Computed values

crystal & space group & case & theory & remark & result & observed \\
\hline
KInW$_{2}$O$_{8}$ (potassium indium tungstate) & P-3m1, no. 164 & neutral interstitial O, 36-atom host supercell & DD-r2SCANH & - & calculated max. energy gap near E$_{F}$ 7.543 eV; calculated ε(lowest unoccupied) − ε(highest occupied) 7.543 eV & - \\
double perovskite Ba$_{2}$LuBiO$_{6}$ & - & neutral missing O atom, 30-atom host supercell & DD-r2SCANH & - & calculated max. energy gap near E$_{F}$ 3.212 eV; calculated ε(lowest unoccupied) − ε(highest occupied) 3.212 eV & - \\
AgAlS$_{2}$ (silver aluminium sulfide) & P3m1, no. 156 & substitutional Pb on the Al site, substitution level 1/9 & DFT-HSE06 & - & calculated max. energy gap near E$_{F}$ 1.457 eV; calculated ε(lowest unoccupied) − ε(highest occupied) 0.000 eV & undoped AgAlS2 (chalcopyrite, I-42d): band gap 3.13 eV \\
K5AuO2Te & P4/mmm & - & r2SCANh & - & calculated max. energy gap near E$_{F}$ 2.225 eV; calculated ε(lowest unoccupied) − ε(highest occupied) 2.225 eV & - \\
chalcopyrite cadmium germanium phosphide & - & substitutional Pb on the Ge site, substitution level 1/8 & DFT-HSE06 & - & calculated max. energy gap near E$_{F}$ 1.430 eV; calculated ε(lowest unoccupied) − ε(highest occupied) 1.430 eV & CdGeP2 (chalcopyrite, I-42d): band gap 1.72 eV (300 K, direct, undoped) \\
corundum-type In2O3 & R-3c & Li substituting for In, 6.25% Li & DFT-HSE06 & - & calculated max. energy gap near E$_{F}$ 1.446 eV; calculated ε(lowest unoccupied) − ε(highest occupied) 0.680 eV; net spin magnetic moment per cell 2 μB; maximum atom-resolved spin moment 0.574 μB & undoped In2O3 (corundum (α), R-3c): optical gap 3.7 eV \\
Zr$_{6}$CI$_{12}$ & R-3, no. 148 & substitutional Cl on the I site (3-fold site), substitution level 1/24 & DFT-HSE06 & - & calculated max. energy gap near E$_{F}$ 1.192 eV; calculated ε(lowest unoccupied) − ε(highest occupied) 0.645 eV & - \\
EuBrI & Pnma, no. 62 & - & DFT-PBEsol & - & calculated max. energy gap near E$_{F}$ 0.519 eV; calculated ε(lowest unoccupied) − ε(highest occupied) 0.519 eV & - \\
K$_{6}$MnTe$_{4}$ & P6$_{3}$mc, no. 186 & substitutional Ga on the Mn site, substitution level 1/4 & DFT-PBEsol & doubtful: the moment doesn't fit the electron count, so bands are partly filled on this k-mesh & calculated max. energy gap near E$_{F}$ 0.861 eV; calculated ε(lowest unoccupied) − ε(highest occupied) 0.000 eV & - \\
InTaO$_{4}$ (indium tantalate) & C2/m, no. 12 & - & r2SCAN+D3(BJ) & - & calculated max. energy gap near E$_{F}$ 4.176 eV; calculated ε(lowest unoccupied) − ε(highest occupied) 4.176 eV & - \\
Cd$_{2}$Hg$_{2}$S$_{3}$Te & Pm, no. 6 & neutral Hg on the Te site, 32-atom host supercell & DFT (LDA) & doubtful & calculated max. energy gap near E$_{F}$ 0.361 eV & - \\
titanite-type CaGe$_{2}$O$_{5}$ & C2/c, no. 15 & substitutional Nb on the Ge site (6-fold site), substitution level 1/8 & DD-r2SCANH & - & calculated max. energy gap near E$_{F}$ 3.252 eV; calculated ε(lowest unoccupied) − ε(highest occupied) 3.060 eV; net spin magnetic moment per cell 1 μB; maximum atom-resolved spin moment 0.548 μB & - \\
beta-lutetium pyrosilicate & - & substitutional Cu on the Si site, substitution level 1/6 & HISS & - & calculated max. energy gap near E$_{F}$ 4.049 eV; calculated ε(lowest unoccupied) − ε(highest occupied) 2.793 eV; net spin magnetic moment per cell 3 μB; maximum atom-resolved spin moment 1.177 μB & undoped Lu2Si2O7 (C2/m): optical gap 7.15 eV (10 K, exciton peak in synchrotron VUV luminescence excitation) \\
YSc$_{2}$In$_{3}$N$_{6}$ & Pmm2, no. 25 & substitutional Zn on the In site (site 1 of 3), substitution level 1/6 & optB86b-vdW & - & calculated max. energy gap near E$_{F}$ 1.284 eV; calculated ε(lowest unoccupied) − ε(highest occupied) 0.000 eV & - \\
SrRuFeO6 & P312 & Os substituting for Fe, 1 in 6 & HSEsol & - & calculated max. energy gap near E$_{F}$ 0.249 eV; calculated ε(lowest unoccupied) − ε(highest occupied) 0.138 eV; net spin magnetic moment per cell 22 μB; maximum atom-resolved spin moment 2.759 μB & - \\
ordered ZrI$_{0.5}$Br$_{2.5}$ & Amm2, no. 38 & substitutional S on the I site, substitution level 1/4 & HSE06+D3(BJ) & doubtful & calculated max. energy gap near E$_{F}$ 0.913 eV & - \\
M-YTaO4 & C2/c & Sn substituting for Ta, 1 in 4 & optPBE-vdW & - & calculated max. energy gap near E$_{F}$ 3.987 eV; calculated ε(lowest unoccupied) − ε(highest occupied) 0.000 eV & undoped YTaO4 (C2/c): band gap 5.0 eV (transmittance) \\
AcHO2 & P21 & - & optB86b-vdW & - & calculated max. energy gap near E$_{F}$ 3.491 eV; calculated ε(lowest unoccupied) − ε(highest occupied) 3.491 eV & - \\
Cu$_{3}$VS$_{2}$Te$_{2}$ & Cmm2, no. 35 & neutral missing Cu atom (site 1 of 2), 32-atom host supercell & DFT-PBEsol & - & calculated max. energy gap near E$_{F}$ 0.469 eV; calculated ε(lowest unoccupied) − ε(highest occupied) 0.000 eV & - \\
MgCd2SSe2 & Imm2 & - & PBE0-1/3 & - & calculated max. energy gap near E$_{F}$ 3.416 eV; calculated ε(lowest unoccupied) − ε(highest occupied) 3.416 eV & - \\
PdTl$_{2}$Br$_{2}$Cl$_{4}$ & I4/mmm, no. 139 & substitutional Zn on the Tl site, substitution level 1/8 & DFT-r2SCAN & - & calculated max. energy gap near E$_{F}$ 0.739 eV; calculated ε(lowest unoccupied) − ε(highest occupied) 0.000 eV & - \\
WSTe & Cm & - & optB88-vdW & - & calculated max. energy gap near E$_{F}$ 0.304 eV; calculated ε(lowest unoccupied) − ε(highest occupied) 0.304 eV & - \\
KNa$_{2}$PO$_{3}$S & Cm, no. 8 & substitutional Sb on the S site, substitution level 1/4 & DFT-r2SCAN & - & calculated max. energy gap near E$_{F}$ 2.471 eV; calculated ε(lowest unoccupied) − ε(highest occupied) 0.558 eV & - \\
sillimanite (Al$_{2}$SiO$_{5}$) & - & substitutional Au on the Al site (4-fold site), substitution level 1/8 & DD-r2SCANH & - & calculated max. energy gap near E$_{F}$ 4.295 eV; calculated ε(lowest unoccupied) − ε(highest occupied) 3.541 eV & undoped Al2SiO5 (Pnma): band gap 9.1 eV (single crystal, XPS valence edge plus core-level electron energy loss onset) \\
rhombohedral barium bismuthate & - & substitutional Y on the Ba site, substitution level 1/6 & MGGAC & - & calculated max. energy gap near E$_{F}$ 0.766 eV; calculated ε(lowest unoccupied) − ε(highest occupied) 0.000 eV & - \\
2H delafossite YCuO$_{2}$ & - & substitutional Mn on the Cu site, substitution level 1/8 & HSEsol & - & calculated max. energy gap near E$_{F}$ 1.423 eV; calculated ε(lowest unoccupied) − ε(highest occupied) 1.402 eV; net spin magnetic moment per cell 4 μB; maximum atom-resolved spin moment 3.595 μB & undoped YCuO2 (phase not stated): optical gap 3.5 eV \\
Ag$_{2}$ZnSiO$_{4}$ & Pc, no. 7 & substitutional Hg on the Zn site, substitution level 1/4 & DFT-PBEsol & - & calculated max. energy gap near E$_{F}$ 0.314 eV; calculated ε(lowest unoccupied) − ε(highest occupied) 0.314 eV & - \\
LiCdPSe4 & I-4 & - & DFT-PBEsol & - & calculated max. energy gap near E$_{F}$ 1.722 eV; calculated ε(lowest unoccupied) − ε(highest occupied) 1.722 eV & - \\
Mg$_{3}$CdZn$_{4}$O$_{8}$ & C2, no. 5 & substitutional Al on the Zn site (site 2 of 3), 25% Al substitution & r2SCAN+D3(BJ)-ATM & - & calculated max. energy gap near E$_{F}$ 1.975 eV; calculated ε(lowest unoccupied) − ε(highest occupied) 0.000 eV & - \\
rutile titania & - & substitutional Se on the Ti site, substitution level 1/8 & GFN1-xTB (tight binding) & - & calculated max. energy gap near E$_{F}$ 1.431 eV; calculated ε(lowest unoccupied) − ε(highest occupied) 1.431 eV & undoped TiO2 (rutile, P42/mnm): band gap 2.9 eV (indirect) \\
MgNi4O8 & R-3m & - & DFT-HSE06 & not the ground state & calculated max. energy gap near E$_{F}$ 1.768 eV; calculated ε(lowest unoccupied) − ε(highest occupied) 1.768 eV; maximum atom-resolved spin moment 1.715 μB & - \\
WMo$_{2}$Te$_{6}$ & P-6m2, no. 187 & neutral missing Te atom (site 3 of 3), 36-atom host supercell & SCAN0 & doubtful & calculated max. energy gap near E$_{F}$ 1.509 eV; calculated ε(lowest unoccupied) − ε(highest occupied) 1.509 eV & - \\